Calculated properties

Calculations on hexagonal GaMnPt with DFT-PBE yield a volume of 15.1 Å³/atom. Experiment gives it a volume of 15.08 Å³/atom (diffraction).
Calculations on A15 Cr3Ge with DFT-PBE yield a volume of 12.0 Å³/atom.
With PET-OMAD-S (machine-learned potential), we obtain for O8Si3Ti (space group P2/m, #10) a volume of 8.5 Å³/atom.
With GFN1-xTB (tight binding), we obtain for B5N6Sb (space group Amm2, #38) a volume of 10.3 Å³/atom.
With r2SCAN+rVV10, we obtain for CaHf2O6Pb (space group P4/mmm, #123) a volume of 13.7 Å³/atom.
Calculations on Fe2O6SrZr (space group Imm2, #44) (+1% biaxial strain in the (001) plane) with MACE-MPA-0 (machine-learned potential) yield a volume of 12.2 Å³/atom.
Calculations on BiNi3Si5 (space group P3m1, #156) with SevenNet-0 (machine-learned potential) yield a volume of 15.5 Å³/atom.
With PET-OMAD-S (machine-learned potential), we obtain for ordered AlP0.5As0.5 (space group Pmn2_1, #31) (+0.8% biaxial strain in the (001) plane) a volume of 21.9 Å³/atom.
With CHGNet 0.3.0 (machine-learned potential), we obtain for ordered Hg0.5Zn0.5Te (space group R-3m, #166) a volume of 26.8 Å³/atom.
With DFT-PBE, we obtain for N2TaW (space group P3m1, #156) (+2% biaxial strain in the (11-20) plane) a volume of 12.7 Å³/atom.
Calculations on F7FeLi2Mg (space group Ima2, #46) with PBE+U yield a volume of 12.3 Å³/atom.
Calculations on TiNi4Al (space group F-43m) (-0.8% biaxial strain in the (001) plane) with MEAM (force field) yield a volume of 12.2 Å³/atom.
With MACE-MPA-0 (machine-learned potential), we obtain for Co3NiSi8 (space group Cmmm, #65) (-1.5% biaxial strain in the (001) plane) a volume of 12.8 Å³/atom.
With DFT-PBE, we obtain for monoclinic Mo2O8Zr (space group C2/c, #15) (-1% uniaxial strain along [100]) a volume of 13.5 Å³/atom. When unstrained Mo2O8Zr (C2/c) is measured, the volume is 13.00 Å³/atom (diffraction).
Calculations on Sc3Ga2AlN6 (space group Cm) with PET-OMat-S (machine-learned potential) yield a volume of 12.6 Å³/atom.
Calculations on AlFeNi3Pd3 (space group P-4m2, #115) with EAM (force field) yield a volume of 13.4 Å³/atom.
Calculations on GaN6Sc5 (space group P-6m2, #187) (+1.5% uniaxial strain along [0001]) with PET-OMat-S (machine-learned potential) yield a volume of 13.4 Å³/atom.
With DFT-PBE, we obtain for Ca2ZrSnO6 (space group P4/mmm) a volume of 14.0 Å³/atom.
Calculations on Cs3CuNiO4 (space group Cmcm, #63) with PBE+U yield a volume of 20.6 Å³/atom.
With DFT (r2SCAN), we obtain for ordered Cu2Sb0.25As0.75 (space group Amm2, #38) (+1% biaxial strain in the (010) plane) a volume of 14.7 Å³/atom.
With PET-OMAD-S (machine-learned potential), we obtain for CuPt-ordered In0.5Ga0.5P (-1% biaxial strain in the (0001) plane) a volume of 22.4 Å³/atom.
With DFT-PBE, we obtain for alpha-GeTe a volume of 28.4 Å³/atom. In experiments on GeTe (Fm-3m), the volume is 26.81 Å³/atom (diffraction).
With DFT-PBEsol, we obtain for SrPb3 (space group Pm-3m) a volume of 30.1 Å³/atom. As measured, SrPb3 (P4/mmm) has a volume of 30.84 Å³/atom (diffraction).
With SevenNet-l3i5 (machine-learned potential), we obtain for orthorhombic MgGeN2 (space group Pna21) (+1.5% uniaxial strain along [001]) a volume of 12.2 Å³/atom.